Computed values

crystal & space group & case & observed & method & remark & result \\
\hline
β-copper monochloride & - & - & volume = 21.25 Å³/atom (diffraction) & PBE+D3(BJ) & - & average volume per atom 19.2 Å^3/atom \\
rutile-type silicon(IV) oxide & - & - & - & DFT-r2SCAN & doubtful: it includes the strain energy of another functional's geometry & energy relative to the P3221 phase 134.8 meV per atom \\
HgN2Sn & R3m & uniaxial strain ∥ [11-20]: -1.2% & - & PET-MAD-S 1.6 (machine-learned potential) & - & average volume per atom 16.3 Å^3/atom \\
Al2AsP & P3m1 & +3% biaxial strain in the (10-10) plane, other dimensions held & - & DFT-PBE & - & static ε_r 11.6 \\
Au2Ba3 & R-3 & (0001)-plane biaxial strain: +2%, cell clamped out of plane & - & PBE+D3 & - & density of electronic states g(E) within roughly 0.4 eV on either side of the Fermi level 0.788 states/eV per atom \\
red copper oxide (Cu2O) & Pn-3m & [001], [110] shear strain component = +3% & unstrained Cu2O (Pn-3m): hole mass = 0.58 m_e (cyclotron resonance) & DFT-PBE & doubtful & directional harmonic mean hole mass ⟨1/m_h*⟩⁻¹ 0.450 mₑ \\
In4La3Li & I4mm & - & - & SevenNet-0 (machine-learned potential) & - & ΔE_f -0.50 eV/atom \\
boron nitride (BN) & P-6m2 & (0001)-plane biaxial strain: +2%, cell clamped out of plane & - & r2SCAN+rVV10 & - & lowest zone-center optical phonon frequency (negative if imaginary) 57.93 cm-1 \\
Ba2O6SnZr & P4/mmm & (110)-plane biaxial strain: +3.6%, cell clamped out of plane & - & DFT-PBEsol & - & E_strain 38.28 meV per atom; average in-plane stress (σ_xx + σ_yy)/2 (tensile > 0) 11.15 GPa \\
BaCr4O9 & P-6c2 & - & - & PBE+U & - & largest single-site spin moment (m_max) 2.960 μB \\
cobalt(II) metaphosphate (CoP2O6) & C2/c & - & - & DFT-PBEsol & - & computed energy gap 0.20 eV \\
SnGeSi2O8 & Immm & +1% uniaxial strain along [100] & - & DFT-r2SCAN & - & directional harmonic mean hole mass ⟨1/m_h*⟩⁻¹ 1.333 mₑ; E_strain 1.238 meV per atom; stress along the uniaxial loading direction (positive for tension) 4.537 GPa \\
AgCd2InS4 & Pmn2_1 & - & - & HSE06@PBE & - & computed lowest direct bandgap 1.803 eV \\
Ba2O6TiZr & P4/mmm & pressurized to 4 GPa & Ba2O6TiZr (alloy, Pm-3m) at ambient pressure: band gap = 3.3 eV (diffuse reflectance) & HSE03 & - & computed energy gap 3.61 eV \\
monoclinic HfO2 & P21/c & -2% biaxial strain in the (001) plane & - & DFT-PBE & - & electron effective mass 1.47 mₑ \\
rubidium trifluoromethanolate (RbCOF3) & P2_1/c & - & - & SevenNet-l3i5 (machine-learned potential) & - & ΔE_f -2.05 eV/atom \\
O5WZr & I4mm & - & - & DFT-PBE & - & ΔE_f -2.58 eV/atom \\
B5GaN4P2 & Amm2 & - & - & HSE06@PBE & - & computed lowest direct bandgap 1.524 eV \\
Cd3ZnSe4 & Cm & - & - & DFT (LDA) & - & directional harmonic mean hole mass ⟨1/m_h*⟩⁻¹ 0.149 mₑ; Hill-averaged shear modulus G_H 17.20 GPa; VRH Young's modulus 47.28 GPa; Poisson's ratio (Voigt–Reuss–Hill average) 0.374; aggregate compressional wave velocity V_P 3.868 km s⁻¹ \\
H4K2Pt & I4/mmm & - & - & HSE06@PBE & - & computed lowest direct bandgap 3.857 eV \\
AsGaN2 & P3m1 & cell parameters taken from InGaN2 & - & DFT-PBEsol & - & density of electronic states g(E) within roughly 0.2 eV on either side of the Fermi level 0.157 states/eV per atom; ⟨v_F⟩ 5.437 10⁵ m/s \\
Co7Pd & Fmmm & - & - & vdW-DF-cx & - & net magnetization 1.47 Bohr magnetons per atom \\
AlGaP2 & R3m & cell parameters taken from GaAlAs2 & - & DFT-PBEsol & - & lowest zone-center optical phonon frequency (negative if imaginary) 73.59 cm-1 \\
Tl3GeF7 & P4/mbm & +1.6% biaxial strain in the (001) plane & - & DFT-PBEsol & doubtful & directional harmonic mean hole mass ⟨1/m_h*⟩⁻¹ 1.194 mₑ \\
Cu3O12Sn4 & Im-3 & - & - & r2SCAN+rVV10 & - & computed energy gap 0.00 eV \\
lithium metagermanate (Li2GeO3) & Cmc2_1 & - & volume = 10.66 Å³/atom (diffraction) & MACE-MPA-0 (machine-learned potential) & - & average volume per atom 11.1 Å^3/atom \\
O6SnSr2Ti & Fm-3m & - & - & SevenNet-0 (machine-learned potential) & - & average volume per atom 13.1 Å^3/atom \\
Ge2Mn3Ni3 & Amm2 & - & - & PW91 & - & density of electronic states g(E) within roughly 0.2 eV on either side of the Fermi level 0.934 states/eV per atom; spin polarisation in the vicinity of the Fermi level -10.67 %; largest single-site spin moment (m_max) 2.181 μB \\
HfMoSi & Pnma & [100], [010] shear strain component = +1.12% & - & DFT-PBE & - & density of electronic states g(E) within roughly 0.4 eV on either side of the Fermi level 0.432 states/eV per atom \\
Al3As2P2Sb & Fmm2 & - & - & DFT-PBEsol & - & density of electronic states g(E) within roughly 0.2 eV on either side of the Fermi level 0.203 states/eV per atom \\
gadolinium copper oxide (Gd2CuO4) & I4/mmm & uniaxial strain ∥ [001]: -1.5% & unstrained Gd2CuO4 (I4/mmm): volume = 12.85 Å³/atom (diffraction) & PET-OMat-S (machine-learned potential) & - & average volume per atom 12.9 Å^3/atom \\
NiAs-type chromium monoantimonide & - & relaxed from Pnma & ordered moment = 2.7 μB (B8_1 (NiAs type), for Cr, given as 2S, below Neel point, neutron diffraction) & AM05 & - & density of electronic states g(E) within roughly 0.4 eV on either side of the Fermi level 0.580 states/eV per atom; spin polarisation in the vicinity of the Fermi level 34.33 %; largest single-site spin moment (m_max) 3.025 μB \\